Calculated properties

DFT (r2SCAN) run on monoclinic In3Pd4Co [P2/m, No. 10] finished: mean atomic volume = 16.5 Å^3/atom
DFT (r2SCAN) run on orthorhombic BiIn3Au2Co10 [Pmmm, No. 47] finished: ρ_calc = 10.77 g/cm^3, average nearest-neighbour interatomic distance = 2.709 Å, cell length a = 5.563 Å, lattice parameter b = 5.678 Å, cell length c = 7.503 Å, ⟨d⟩ from the Co site to its 12 NNs = 2.759 Å
r²SCAN+D3(BJ) run on trigonal Sn4HfS4Se6 [P3m1, No. 156] finished: onset of the high-absorption region (α ≥ 10/μm) = 2.161 eV, spectral reflectance at 589 nm = 32.08 %, real part of the complex refractive index at 589 nm = 3.562, k at 589 nm = 0.408, real part of the complex refractive index at 193 nm = 2.223, k at 193 nm = 2.575
DFT (LDA) run on rhombohedral TaLaMg2O6 [R3, No. 146] (remark: doubtful: it includes the strain energy of another functional's geometry) finished: E_form = -3.29 eV atom⁻¹
evGW@r²SCAN run on monoclinic NbCuO3 [P21/c, No. 14] finished: calculated minimum direct energy gap = 1.712 eV, median optical transition energy = 5.531 eV [expt.: NbCuO3 (C2/m): smallest direct gap 2.09 eV (powder, diffuse reflectance)]
r²SCAN+rVV10 run on Ba2AgIn4Al3 [P-4m2] (remark: doubtful) finished: D(E) averaged from about 0.2 eV below to about 0.2 eV above E_F = 0.336 states/eV per atom
DFT-PBEsol run on rhombohedral Sn5Mg2S5Se2 [R3m, No. 160], -2.4% biaxial strain parallel to (10-10) finished: mean atomic volume = 22.2 Å^3/atom
DFT-PBEsol run on Ga3AlNSb3 [R3m] finished: D(E) averaged from about 0.2 eV below to about 0.2 eV above E_F = 0.195 states/eV per atom
hybrid DFT (HSE06) run on tetragonal HgAu2Sc3 [P4/mmm, No. 123] finished: E_form = -0.75 eV atom⁻¹
DFT (r2SCAN) run on tetragonal Zn4Ag5 [I4/mmm, No. 139] finished: mean atomic volume = 15.9 Å^3/atom
DFT (r2SCAN) run on tetragonal Cr2Nb3 [P4/mmm, No. 123] finished: ρ_calc = 8.304 g/cm^3, average nearest-neighbour interatomic distance = 2.680 Å, cell length a = 3.111 Å, cell length c = 15.82 Å, first-shell ⟨d⟩ at the Nb site = 2.854 Å
r²SCAN+SOC run on tetragonal Hf2O [P42/mnm, No. 136] finished: D(E) averaged from about 0.2 eV below to about 0.2 eV above E_F = 0.397 states/eV per atom
HSEsol run on rhombohedral Co6W7 [R-3m, No. 166], +2.4% (10-10) biaxial strain, out-of-plane dimension fixed finished: D(E) averaged from about 0.4 eV below to about 0.4 eV above E_F = 0.531 states/eV per atom
GAM run on hexagonal PbAt2 [P63mc, No. 186] finished: CBM effective mass = 0.21 m_0
hybrid DFT (HSE06) run on triclinic Rh2FeTe4 [P-1, No. 2] finished: calculated energy gap = 0.00 eV
rMS-RPBEl run on tetragonal Pt2MoW [P4/mmm, No. 123] finished: D(E) averaged from about 0.2 eV below to about 0.2 eV above E_F = 0.753 states/eV per atom, Fermi velocity averaged over the Fermi surface = 4.500 10⁵ m/s
mBEEF run on monoclinic VHfO4 [C2/m, No. 12], +1.6% biaxial strain parallel to (001) finished: magnetization M = 0.17 μ_B/atom
DFT-PBEsol run on hexagonal cesium hydrogen difluoride [P63/mmc, No. 194] finished: mean atomic volume = 22.9 Å^3/atom
DFT (r2SCAN) run on hexagonal HfSc2O [P63/mmc, No. 194] finished: E_form = -1.60 eV atom⁻¹
PET-OMat-S (machine-learned potential) run on tetragonal yttrium oxyfluoride [P4/nmm, No. 129] finished: mean atomic volume = 11.9 Å^3/atom [expt.: YOF (R-3m): volume 13.10 Å³/atom (diffraction)]
DFT-PBEsol run on rhombohedral Sn4SO7 [R3, No. 146] finished: mean atomic volume = 12.1 Å^3/atom
PBEsol+DMFT run on tetragonal FeCo2Si [P42/mmc, No. 131] finished: highest long-lived on-site d-electron moment in the paramagnetic (PM) phase = 2.527 Bohr magnetons, instantaneous d-shell moment (maximum over sites) = 2.741 Bohr magnetons
DFT-PBEsol run on Ga2Al4P3Sb3 [P-4m2], P-4m2 order with 22% unlike pairs finished: hole effective mass (harmonic mean over directions) = 0.183 m_0
DFT (r2SCAN) run on InAl5As4Sb2 [P3m1] finished: cell length a = 4.159 Å, cell length c = 20.69 Å, ρ_calc = 4.249 g/cm^3, average nearest-neighbour interatomic distance = 2.531 Å